Formula; Space group; System; Theory; Result; observed
NaPVO4; C2/c, no. 15; -; PBE+U; "lattice constant a 6.128 angstrom; b 7.835 angstrom; lattice parameter c 17.03 angstrom; conventional-cell β 98.50 deg"; -
ordered Hf0.75Zr0.25S2; C2/m, no. 12; -0.8% strain applied along the [001] axis; PBE+D3(BJ); "lattice constant a 13.06 angstrom; b 3.620 angstrom; lattice parameter c 12.41 angstrom; crystal density 5.673 g/cm³; mean NN distance 2.537 angstrom; shortest S nearest-neighbour distance 2.533 angstrom"; -
BeCd4Se2Te3; Cm, no. 8; +2% strain applied along the [001] axis; r2SCAN meta-GGA; "lattice constant a 22.61 angstrom; b 4.335 angstrom; lattice parameter c 6.357 angstrom; crystal density 5.545 g/cm³; mean NN distance 2.577 angstrom; shortest Cd nearest-neighbour distance 2.666 angstrom"; -
ordered Ga0.5Al0.5As0.5Sb0.5; P3m1, no. 156; P = 1 GPa; DFT (PBEsol); "lattice constant a 4.136 angstrom; lattice parameter c 6.826 angstrom; crystal density 4.817 g/cm³; mean NN distance 2.496 angstrom; shortest As nearest-neighbour distance 2.453 angstrom; maximum distance from As to its first-shell neighbors 2.498 angstrom"; -
ordered Ge0.75Si0.25; R-3m, no. 166; -; DFT (PBEsol); "lattice constant a 3.965 angstrom; lattice parameter c 38.82 angstrom; crystal density 4.636 g/cm³; mean NN distance 2.420 angstrom; shortest Ge nearest-neighbour distance 2.404 angstrom; maximum distance from Ge to its first-shell neighbors 2.449 angstrom"; -
TiNbGe2Si2; C2; -; DFT (PBE); "lattice constant a 4.929 angstrom; b 8.536 angstrom; lattice parameter c 5.027 angstrom; crystal density 6.162 g/cm³; mean NN distance 2.600 angstrom; conventional-cell β 119.3 deg"; -
yavapaiite-type BaMoP2O8; -; -2% strain applied along the [001] axis; DFT (PBEsol); "lattice constant a 8.423 angstrom; b 5.304 angstrom; lattice parameter c 7.612 angstrom; crystal density 4.142 g/cm³; mean NN distance 1.677 angstrom; shortest Ba nearest-neighbour distance 2.759 angstrom"; BaMoP2O8 (C2/m): a = 8.211, b = 5.276, c = 7.816 Å (diffraction structure refinement, on the paper's own axes)
Li2I3; R-3c, no. 167; P = 2 GPa; DFT (PBEsol); "lattice constant a 7.165 angstrom; lattice parameter c 17.86 angstrom; crystal density 4.951 g/cm³; mean NN distance 2.766 angstrom; shortest Li nearest-neighbour distance 2.766 angstrom; maximum distance from Li to its first-shell neighbors 3.154 angstrom"; -
anhydrous zinc sulfate (ZnSO4); Pnma, no. 62; +0.8% strain applied along the [010] axis; DFT (PBEsol); "lattice constant a 8.601 angstrom; b 6.731 angstrom; lattice parameter c 4.764 angstrom; crystal density 3.888 g/cm³; mean NN distance 1.566 angstrom; shortest S nearest-neighbour distance 1.475 angstrom"; "ZnSO4 (Pnma): a = 8.588, b = 6.74, c = 4.77 Å (298 K, X-ray powder diffraction, on the paper's own axes); unstrained ZnSO4 (zinkosite, Pnma): density = 3.883 g/cm³ (298 K)"
MnFeNi2P2; Pmn2_1, no. 31; -2% strain applied along the [100] axis; DFT (PBE); "lattice constant a 3.424 angstrom; b 5.727 angstrom; lattice parameter c 6.776 angstrom; crystal density 7.252 g/cm³; mean NN distance 2.224 angstrom; shortest Mn nearest-neighbour distance 2.308 angstrom"; -
Sn2Si4C3Ge3; P3m1, no. 156; -; rev-vdW-DF2; "lattice constant a 3.375 angstrom; lattice parameter c 20.98 angstrom; crystal density 4.844 g/cm³; mean NN distance 2.137 angstrom"; -
Sr2TiN2Br2; I4/mmm; at 5 GPa; DFT (PBEsol); "lattice constant a 4.055 angstrom; lattice parameter c 15.17 angstrom; crystal density 5.470 g/cm³; mean NN distance 2.384 angstrom; shortest Sr nearest-neighbour distance 2.573 angstrom; maximum distance from Sr to its first-shell neighbors 2.573 angstrom"; -
TiSiO4; P2; +0.75% uniaxial strain along [010]; r2SCAN meta-GGA; "lattice constant a 5.754 angstrom; b 5.297 angstrom; lattice parameter c 9.158 angstrom; crystal density 2.498 g/cm³; mean NN distance 1.672 angstrom; shortest Ti nearest-neighbour distance 1.803 angstrom"; -
Pt2CuAl; P4/mmm, no. 123; -; DFT-LDA; "lattice constant a 3.910 angstrom; lattice parameter c 3.469 angstrom; crystal density 15.05 g/cm³; mean NN distance 2.614 angstrom; shortest Al nearest-neighbour distance 2.614 angstrom; maximum distance from Al to its first-shell neighbors 2.765 angstrom"; -
Ca5As3H; P6_3/mcm, no. 193; -1% (0001) biaxial strain; DFT (PBEsol); "lattice constant a 8.308 angstrom; lattice parameter c 6.580 angstrom; crystal density 3.599 g/cm³; mean NN distance 2.795 angstrom; shortest Ca nearest-neighbour distance 2.627 angstrom; maximum distance from Ca to its first-shell neighbors 3.591 angstrom"; -
silicon(IV) oxide (SiO2); P1, no. 1; +1% (001) biaxial strain; DFT (PBEsol); "lattice constant a 4.999 angstrom; b 7.203 angstrom; lattice parameter c 7.074 angstrom; crystal density 1.896 g/cm³; mean NN distance 1.632 angstrom; shortest Si nearest-neighbour distance 1.621 angstrom"; unstrained SiO2 (α-tridymite, triclinic (pseudo-orthorhombic), P1): density = 2.281 g/cm³
ordered Mo5Ge1.5Si1.5; Fmm2, no. 42; -; DFT (PBE); "lattice constant a 4.942 angstrom; b 13.86 angstrom; lattice parameter c 13.82 angstrom; crystal density 8.853 g/cm³; mean NN distance 2.537 angstrom; shortest Ge nearest-neighbour distance 2.566 angstrom"; -
SmY2Fe2Co7; R-3m, no. 166; -; DFT (PBE); "lattice constant a 5.109 angstrom; lattice parameter c 23.70 angstrom"; -
GeSnN2; R-3m; at 7.5 GPa; r2SCAN meta-GGA; "lattice constant a 3.249 angstrom; lattice parameter c 16.26 angstrom; crystal density 7.349 g/cm³; mean NN distance 2.269 angstrom; shortest N nearest-neighbour distance 2.219 angstrom; maximum distance from N to its first-shell neighbors 2.418 angstrom"; -
HfSnSe4; P-3m1, no. 164; -; PBE+D3(BJ); "lattice constant a 3.772 angstrom; lattice parameter c 12.17 angstrom; crystal density 6.789 g/cm³; mean NN distance 2.695 angstrom; shortest Hf nearest-neighbour distance 2.682 angstrom; maximum distance from Hf to its first-shell neighbors 2.682 angstrom"; -
ordered LiTa0.5Nb0.5O3; Amm2, no. 38; -; DFT (PBEsol); "lattice constant a 5.628 angstrom; b 6.562 angstrom; lattice parameter c 7.539 angstrom; crystal density 4.577 g/cm³; mean NN distance 1.897 angstrom"; -
Mg10TlIn; C2, no. 5; -3.6% (001) biaxial strain; r2SCAN meta-GGA; "lattice constant a 10.44 angstrom; b 5.308 angstrom; lattice parameter c 9.854 angstrom; crystal density 3.564 g/cm³; mean NN distance 3.048 angstrom; shortest In nearest-neighbour distance 3.042 angstrom"; -
CuMnTaO4; P4_322, no. 95; -; PBE+U; "lattice constant a 6.384 angstrom; lattice parameter c 9.177 angstrom"; -
BaTl2; P6_3/mmc, no. 194; -; DFT (PBEsol); "lattice constant a 5.257 angstrom; lattice parameter c 8.349 angstrom; crystal density 9.077 g/cm³; mean NN distance 3.246 angstrom"; -
Ag2NiSn; Pmmn, no. 59; P = 20 GPa; DFT (PBEsol); "lattice constant a 4.398 angstrom; b 5.311 angstrom; lattice parameter c 4.911 angstrom; crystal density 11.38 g/cm³; mean NN distance 2.629 angstrom; shortest Ni nearest-neighbour distance 2.611 angstrom"; -
CaMnBi2; P4/nmm, no. 129; -2% (110) biaxial strain; DFT (PBEsol); "lattice constant a 4.425 angstrom; lattice parameter c 10.32 angstrom; crystal density 8.436 g/cm³; mean NN distance 2.960 angstrom; shortest Mn nearest-neighbour distance 2.762 angstrom; maximum distance from Mn to its first-shell neighbors 2.762 angstrom"; unstrained CaMnBi2 (P4/nmm): a = 4.498, c = 11.069 Å (295 K, neutron powder diffraction)
W3Mo4; Fmmm, no. 69; -1.6% (001) biaxial strain; DFT (PBE); "lattice constant a 3.122 angstrom; b 4.417 angstrom; lattice parameter c 31.84 angstrom; crystal density 14.15 g/cm³; mean NN distance 2.705 angstrom; shortest W nearest-neighbour distance 2.705 angstrom"; -
Cu3In2AlO6; C2/m; at 12 GPa; DFT (PBE); "lattice constant a 11.59 angstrom; b 3.059 angstrom; lattice parameter c 9.333 angstrom; crystal density 6.309 g/cm³; mean NN distance 1.884 angstrom; shortest O nearest-neighbour distance 1.797 angstrom"; -
Zr4Al3; P6/mmm; +2.4% biaxial strain in the (0001) plane; r2SCAN meta-GGA; "lattice constant a 5.570 angstrom; lattice parameter c 5.316 angstrom; crystal density 5.183 g/cm³; mean NN distance 2.811 angstrom; shortest Zr nearest-neighbour distance 2.556 angstrom; maximum distance from Zr to its first-shell neighbors 3.460 angstrom"; "unstrained Zr4Al3 (P6/mmm): density = 5.372 g/cm³ (X-ray density); unstrained Zr4Al3 (hexagonal, P6/mmm): a = 5.424, c = 5.405 Å"
ReTcO6; P4/mmm; -; DFT (PBEsol); "lattice constant a 5.296 angstrom; lattice parameter c 3.745 angstrom; crystal density 6.009 g/cm³; mean NN distance 1.872 angstrom"; -
Li8VO6; R-3, no. 148; +2.25% (0001) biaxial strain; DFT (PBEsol); "lattice constant a 5.432 angstrom; lattice parameter c 14.58 angstrom; crystal density 2.707 g/cm³; mean NN distance 1.935 angstrom; shortest Li nearest-neighbour distance 1.901 angstrom; maximum distance from Li to its first-shell neighbors 2.476 angstrom"; -
Ga4Al2P5As; Pmm2; -1.5% uniaxial strain along [010]; DFT (PBEsol); "lattice constant a 3.881 angstrom; b 3.821 angstrom; lattice parameter c 16.56 angstrom; crystal density 3.805 g/cm³; mean NN distance 2.360 angstrom; shortest Ga nearest-neighbour distance 2.350 angstrom"; -